Calculated properties

| compound | space group | case | theory | volume [Å³ per atom] | experiment |
|---|---|---|---|---|---|
| Y4MgAg3 | Pmmm | - | r2SCAN | 24.6 | - |
| hexagonal Sc2Co3Ru | P63/mmc | - | r2SCAN | 14.3 | - |
| tetragonal Ag2ZnSiO4 | I-4 | - | HSE06 | 13.1 | Ag2ZnSiO4 (Pc): volume 12.98 Å³/atom (diffraction) |
| triclinic Cr7(PO4)6 | P-1 | - | r2SCANh | 10.8 | - |
| Pd5Se8 | F-43m | - | r2SCAN | 22.2 | - |
| monoclinic Pt15AgB16 | Cm | - | r2SCAN | 11.7 | - |
| cubic ScPt2In | Fm-3m | - | r2SCAN+rVV10 | 17.3 | - |
| rhombohedral CaAg6Sn2 | R-3m | - | r2SCAN+rVV10 | 21.8 | - |
| rhombohedral Ca2Rh3Al | R-3m | - | r2SCAN | 17.7 | - |
| orthorhombic Ca3NiCu2 | Pnma | - | r2SCAN | 23.4 | - |
| HfTe4 | P4/mcc | - | r2SCAN | 32.4 | - |
| orthorhombic Th2S3 | Pnma | - | r2SCAN+rVV10 | 23.2 | volume 23.61 Å³/atom (diffraction) |
| rhombohedral In16Nb15TcO48 | R3 | spin-paired calculation | r2SCAN+rVV10 | 15.6 | - |
| tetragonal In2SeS2 | I41md | - | r2SCAN+rVV10 | 30.2 | - |
| Cs2Pd(IO3)6 | R-3 | - | r2SCAN | 17.1 | - |
| monoclinic Ni8CrRh15O32 | Cm | - | r2SCAN+U | 11.0 | - |
| ScAsO4 | P2/c | - | HSE06 | 10.2 | - |
| monoclinic YVW2O8 | P2/c | - | r2SCAN+U | 11.9 | - |
| monoclinic AgBiBr4 | P2/m | - | r2SCAN+rVV10 | 31.0 | - |
| monoclinic Sr7Cu8MgO16 | C2/m | - | HSEsol | 12.4 | - |
| rhombohedral Ca6N2Te3 | R-3c | - | r2SCAN+rVV10 | 24.6 | - |
| ZrTi7N8 | Fm-3m | - | r2SCAN | 9.8 | - |
| orthorhombic Ba4AgAuO6 | Cmcm | - | r2SCAN | 18.4 | volume 18.22 Å³/atom (diffraction) |
| monoclinic OsSbTe | P21/c | - | HSE06 | 22.0 | - |
| monoclinic GdTa3O9 | C2/c | - | r2SCAN+rVV10 | 20.2 | - |
| monoclinic Pt7Ag4 | C2/m | - | r2SCAN | 15.9 | - |
| tetragonal Ba24Ge7O36(CO4) | I-4m2 | - | r2SCANh | 17.0 | - |
| Sr8CaAg6 | R-3 | - | r2SCAN | 35.3 | - |
| orthorhombic Cu48Sn15Sb | Fmm2 | - | r2SCAN | 14.1 | - |
| orthorhombic Sr24HfGe7O40 | Imm2 | - | r2SCANh | 14.9 | - |
| rhombohedral Zr12Nb4C15Cl | R3m | spin-paired calculation | r2SCAN | 12.9 | - |
| orthorhombic Ni2N | Pnnm | - | r2SCAN | 9.5 | - |